Calculated properties

With optB88-vdW, we obtain for Vac(Cu)^× in tetragonal WMoCuAl5 (space group P4/mmm, #123) (32-atom supercell, referenced to the pure elements) (remark: doubtful: it includes the strain energy of another functional's geometry) a formation energy of 1.08 eV.
Calculations on the (110) orthorhombic TiNbGe4 surface (space group F222, #22) (6.6 Å thick) with GGA-PBE yield a work function of 4.34 eV.
Calculations on the (100) surface of YAl4N5 (space group C2/m) (17.4 Å film) with HSE yield a calculated band gap of 1.11 eV.
With GGA-PBE, we obtain for Hg(In) in monoclinic Cs6InAs3 (space group P21/m, #11) (substitution level 1/4) a net spin moment of the cell of 1 μB and a largest spin moment on one atom of 0.146 μB.
With SCAN, we obtain for cubic TiPtSi (space group F-43m, #216) a calculated band gap of 1.16 eV.
Calculations on P substituting for N (next to 2 Hf and 4 Ti) in HfTi4N5 (space group C2/m) (1 in 15) with r²SCAN yield a density of states within about 0.4 eV of the Fermi level of 0.393 states/eV per atom.
Calculations on a sheet of orthorhombic GeS (space group Pnma) (1 layer) with DFT-LDA yield an electron affinity of 3.52 eV. When GeS (Pnma) is measured, the electron affinity is 4.11 eV (photoemission ionisation energy minus band gap).
Calculations on the (001) beta-tin silicon surface (space group I41/amd, #141) (8.6 Å thick) with GGA-PBEsol yield a surface energy of 1.22 J/m2. When Si (Fd-3m) is measured, the surface energy is 1.23 J/m² ({111} implied).